First-principles data

Task: estimate the HSEsol result for a 2D sheet of ordered Hf0.5Zr0.5S1.5Se0.5 (C2/m) (thickness of 3 layers).
Answer: calculated minimum direct band gap 1.520 eV and hole conductivity effective mass (directional harmonic mean) 0.238 m₀

Task: estimate the SCAN+rVV10 result for neutral Ac_K in KAcSeTe (R3m) (28-site supercell) (remark: doubtful).
Answer: net magnetic moment of the simulation cell (spin only) 0.274 μB and maximum site-projected spin moment 0.035 μB

Q: What does PBEsol+D3(BJ) give for Sr2GaGeN (P2_1/m)?
A: The calculated band gap is 0.00 eV.

Q: What does r2SCAN give for W_Ta in ordered Ta0.5Nb0.5NiAl2 (Cm) (substitution level 1/4)?
A: The lattice parameter a is 8.945 Å, the length of lattice vector b is 3.730 Å, the c-axis lattice parameter is 7.675 Å, the mean distance between the dopant and its 12 nearest neighbours is 2.695 Å and the lattice volume change on a per-atom basis is -0.677 %.

Task: estimate the r2SCAN+rVV10 result for a neutral Li interstitial in Sn3Br2I4 (P-3m1) (36-atom cell).
Answer: maximum host-atom displacement Δr_max 0.231 Å

Q: What does PBEsol+DMFT give for F_O (5-fold site) in güggenite (MgCu2O3) (with 16.7% fluorine)?
A: The maximum PM-phase persistent d-shell moment is 0.850 μB and the maximum short-time (τ = 0) d-shell moment is 0.938 μB.

Q: What does vdW-DF2 give for Zn_Al in ZrAuAl2 (P4/mmm) (substitution level 1/16)?
A: The density of states within about 0.4 eV of the Fermi energy is 0.456 states/eV per atom.

Task: estimate the HSE06 result for Ta_W in WRh3 (P6_3/mmc) (substitution level 1/6).
Answer: ΔE_sub -1.75 eV

Task: estimate the r2SCAN result for a 2D sheet of Bi3S4 (R-3m) (1L nanosheet).
Answer: density of states within about 0.2 eV of the Fermi energy 0.311 states/eV per atom

Task: estimate the HSE06 result for the FrKI2(10-10) surface (R-3m) (12.0 Å thin film).
Answer: ionization potential 5.14 eV

Q: What does HSEsol give for Ga_Zn in SrIrZnO5 (C2/c) (substitution level 1/4) (remark: doubtful: the cell isn't fully relaxed)?
A: The density of states within about 0.4 eV of the Fermi energy is 0.033 states/eV per atom, the spin polarization around the Fermi energy is -3.43 %, the net magnetic moment of the simulation cell (spin only) is 9 μB and the maximum site-projected spin moment is 1.310 μB.

Task: estimate the PBEsol result for Pt_Al in AlN (substitution level 1/36).
Answer: net magnetic moment of the simulation cell (spin only) 3 μB and maximum site-projected spin moment 1.058 μB

Q: What does r2SCAN+SOC give for the Sr3RhIn3Sn2(10-10) surface (P-62m) (20.0 Å thin film) (remark: doubtful)?
A: The density of states within about 0.2 eV of the Fermi energy is 0.619 states/eV per atom.

Task: estimate the HSE06 result for the (11-20) surface of Ba2AuP (R-3m) (18.5 Å film).
Answer: calculated minimum direct band gap 1.005 eV

Q: What does r2SCAN+D3(BJ) give for the (100) surface of Zn3SSeTe (Imm2) (4.0 Å film)?
A: The ionization potential is 5.43 eV.

Task: estimate the MACE-MPA-0 (machine-learned potential) result for ZrS (P4/nmm).
Answer: V/N 18.1 A^3/atom
Experiment gives it a volume of 19.88 Å³/atom (diffraction).

Task: estimate the HSE06 result for Sc4Mo4B5C (P1).
Answer: V/N 13.8 A^3/atom

Task: estimate the r2SCAN result for neutral Y_Au in Y2AuZn5 (P2_1/m) (32-atom supercell, elemental reference states).
Answer: defect formation enthalpy ΔHf 2.84 eV

Q: What does r2SCAN give for the AuCuSn3(010) surface (P-1) (13.8 Å thin film)?
A: The workfunction is 4.35 eV.

Q: What does r2SCAN give for a neutral In-on-Nb antisite in Ti2NbIn (P4/mmm) (32-atom cell)?
A: The mean radial displacement of the defect's first coordination shell (positive outward) is 0.067 Å and the maximum host-atom displacement Δr_max is 0.067 Å.

Task: estimate the PBEsol result for ordered Ta0.25Nb0.75NiPt (Pmm2).
Answer: density of states within about 0.4 eV of the Fermi energy 0.674 states/eV per atom and E_mix (ref. NbNiPt and TaNiPt, both Pmmn) 0.966 meV atom⁻¹

Q: What does HSE06 give for the Mg2AuAg(110) surface (Fm-3m) (13.8 Å thin film)?
A: The density of states within about 0.2 eV of the Fermi energy is 0.301 states/eV per atom.

Task: estimate the r2SCAN result for Zr substituting for Hf (14-fold site) in Hf6NiGa2 (P-62m) (16.7% Zr).
Answer: density of states within about 0.4 eV of the Fermi energy 0.898 states/eV per atom

Task: estimate the PBEsol result for rutile (TiO2) (remark: doubtful).
Answer: CBM effective mass 0.82 m₀
As measured, TiO2 (anatase, I41/amd) has an electron mass of 1 m_e (single crystal).

Task: estimate the r2SCAN result for CaPd6Sn6 (C2/m).
Answer: lattice parameter a 10.56 Å, length of lattice vector b 9.889 Å and c-axis lattice parameter 5.742 Å

Q: What does PBEsol give for Cd3PbSSeTe2 (Fmmm)?
A: The density of states within about 0.4 eV of the Fermi energy is 0.227 states/eV per atom.

Task: estimate the r2SCAN result for neutral Ag_Cr in Rb2AgCrCl6 (Fm-3m) (40-site supercell).
Answer: maximum site-projected spin moment 2.843 μB

Task: estimate the PBEsol result for the SrLaGe4(100) surface (I-4m2) (9.0 Å thin film).
Answer: average distance from each atom to its closest neighbor 2.668 Å, geometric slab thickness excluding atomic radii 7.573 Å and shortest interatomic contact 2.458 Å

Q: What does HSE06 give for ordered FeGe4As1.5P2.5 (P1)?
A: The median of the optical transition energies is 4.798 eV.

Task: estimate the PBEsol result for MoPt3Pd3 (P6_3/m).
Answer: ΔHf -0.21 eV per atom

Q: What does PET-OMat-S (machine-learned potential) give for Rb2ZrCl2I4 (C2/m) (remark: without LO-TO splitting)?
A: The highest Γ-point phonon frequency is 292 1/cm.

Task: estimate the r2SCAN+SOC result for Ag_Pd in BaPd2Cu3 (P6/mmm) (substitution level 1/12) (remark: doubtful: it includes the strain energy of another functional's geometry).
Answer: ΔE_sub 0.58 eV